First-principles data

tetragonal scheelite BiVO4 [I41/a] | SevenNet-0+D3(BJ) (machine-learned potential) | volume: 12.9 Å³/atom; vs measured: BiVO4 (Pbcn): volume = 13.51 Å³/atom (diffraction)
monoclinic HfZrCuAgSn4 [Pm], superlattice with 2/2 periodicity | GGA-PBEsol | energy of formation: -0.32 eV/atom
tetragonal BaPtGaGe2 [I4mm] | GGA-PBEsol | volume: 21.2 Å³/atom
Zr2SnPt [Amm2], 1 + 1 superlattice | HSE12s | density of states within about 0.4 eV of the Fermi level: 0.775 states/eV per atom